Simulation summary

PBE run on TaCoB (Pmmn, No. 59) finished: largest spin moment on one atom = 0.000 μB
PBE run on La2FeAlO6 (R-3, No. 148), -3% uniaxial strain along [0001] finished: largest spin moment on one atom = 3.829 μB
PBE+D2 run on MnTiO2Br2 (Pmm2, No. 25) finished: largest spin moment on one atom = 3.942 μB
HSEsol run on NaCl-type CeTe finished: largest spin moment on one atom = 0.979 μB [measured: ordered moment 0.3 μB (for Ce)]
PBE+U run on CdNi3Mn4O12 (Im-3, No. 204) finished: largest spin moment on one atom = 3.060 μB
r2SCAN run on Ca3Os2MnO9 (Cmcm, No. 63) finished: largest spin moment on one atom = 4.210 μB
LAK run on MnSe (R-3m) finished: largest spin moment on one atom = 4.368 μB
rVV10 run on VAsCl (Amm2), -3% biaxial strain in the (100) plane (remark: doubtful) finished: largest spin moment on one atom = 0.440 μB
PBE run on defect chalcopyrite MnGa2S4, spins ferromagnetic finished: largest spin moment on one atom = 4.269 μB
r2SCAN run on Cr2RhP2O10 (P21/c) finished: largest spin moment on one atom = 2.750 μB
PBE+U run on CsK2Mn2F7 (I4/mmm, No. 139) finished: largest spin moment on one atom = 4.660 μB
PBE run on fcc Ni, spins alternating (111) planes finished: largest spin moment on one atom = 0.269 μB, energy relative to the ferromagnetic start = 54.59 meV per Ni atom [measured: Ni (fcc, Fm-3m): ordered moment 0.6 μB (for Ni, 0 K, neutron diffraction)]
PBE run on Ti3Mn12Sn (Cm) finished: largest spin moment on one atom = 2.370 μB
HSE06 run on wolframite NiWO4, -1.2% uniaxial strain along [001] finished: largest spin moment on one atom = 1.727 μB [measured: unstrained NiWO4 (P2/c): ordered moment 2.25 μB (single crystal, for Ni, single-crystal neutron diffraction)]
PBEsol run on KFeCl3 (Pnma), +1.5% biaxial strain in the (010) plane, other dimensions held finished: largest spin moment on one atom = 3.412 μB, energy relative to the unstrained cell = 0.980 meV/atom, mean in-plane stress, positive in tension = 0.808 GPa [measured: unstrained KFeCl3 (Pnma): ordered moment 4.1 μB (for Fe, 4.2 K, neutron diffraction)]
r2SCAN run on K2LiFe3F12 (C2/m) finished: largest spin moment on one atom = 4.270 μB
PBE+U run on Na3GdAu2In6 (P63/mmc, No. 194) finished: largest spin moment on one atom = 7.050 μB
r2SCAN run on Li2VOF5 (P31, No. 144) finished: largest spin moment on one atom = 0.000 μB
HSE06 run on PrSmO3 (P2/m) finished: largest spin moment on one atom = 4.891 μB
HSE06 run on Mn2SbBr (P3m1, No. 156) (remark: doubtful: differences from other cells or methods may come from unequal k-meshes, smearings or other settings) finished: largest spin moment on one atom = 4.173 μB
rev-vdW-DF2 run on MnBr2 (P-3m1, No. 164), on the lattice of CoBr2 finished: largest spin moment on one atom = 4.371 μB [measured: unstrained MnBr2 (CdI2 type, P-3m1): ordered moment 5 μB (for Mn)]
PBE+U run on RbFeMo2O8 (P-3m1) finished: largest spin moment on one atom = 4.350 μB [measured: RbFeMo2O8 (P-3): ordered moment 3.9 μB (for Fe, 2 K, neutron diffraction)]
PBE+U run on Ca2CuFe2O5 (Cmmm, No. 65) finished: largest spin moment on one atom = 3.690 μB
PBE run on Ca5Co2Hg (I4/mcm) finished: largest spin moment on one atom = 1.240 μB